Simulation summary

formula	space group	theory	result	measured
Tl3SeAt	R-3m	r2SCAN+rVV10	formation energy -0.5 eV per atom	-
Cs2K2SI2	I4/mmm	r2SCAN+rVV10	hole mass (in the ab plane) 1.1 m_e	-
BiPtTe	Pmn21	r2SCAN+rVV10	electrons per atom (filled shells, Bi 6s) 1.9; band centre from the Fermi level (filled shells, Bi 6s) -11.32 eV; electrons per atom (filled shells, Bi 6p) 3.0; band centre from the Fermi level (filled shells, Bi 6p) -3.68 eV; electrons per atom (filled shells, Pt 5d) 9.0; band centre from the Fermi level (filled shells, Pt 5d) -3.85 eV	-
In5Ga2Sn5	C2/m	r2SCAN	formation energy 0.1 eV per atom	-
CsPd2F5	Imma	r2SCAN	Neel temperature 76 K; mean field temperature 144 K; Curie Weiss temperature -87 K; magnon bandwidth 46 meV; fastest magnon speed 20 km/s; slowest magnon speed 6.0 km/s	Néel temperature = 38 K
Li6Po2Se	I4/mmm	r2SCAN	calculated least direct gap 2.64 eV; calculated band gap with spin-orbit coupling 1.95 eV	-
LaPdPtIn	P-3m1	r2SCAN	elastic constant (C11) 157 GPa; elastic constant (C12) 90.7 GPa; elastic constant (C13) 65.1 GPa; elastic constant (C33) 119 GPa; elastic constant (C44) 32.0 GPa; elastic constant (C14) 2.3 GPa	-
perovskite potassium magnesium hydride	-	r2SCAN shifted to the HSE06 gap	onset of direct absorption at 10 per μm 6.27 eV; direct absorption at 589 nm 0.00 per μm; efficiency of an ideal solar cell 0.5 μm thick by direct absorption 0.0 %	-
Ba10Bi4O3	I4/mmm	r2SCAN+rVV10	mean interband ε2 from 800 to 2500 nm 6.4	-
Sr2AlSbO6	Fm-3m	GW (G₀W₀@r2SCAN)	calculated band gap 5.1 eV	-
YInSe3	R3m	r2SCAN+rVV10	shear modulus 16.1 GPa; Young's modulus 42.0 GPa; Poisson ratio 0.31; density 5.06 g/cm³; hydrostatic bulk modulus 34.5 GPa; universal anisotropy index 0.98	-
HfCu6Ga6	Immm	r2SCAN	calculated band gap with spin-orbit coupling 0.00 eV	-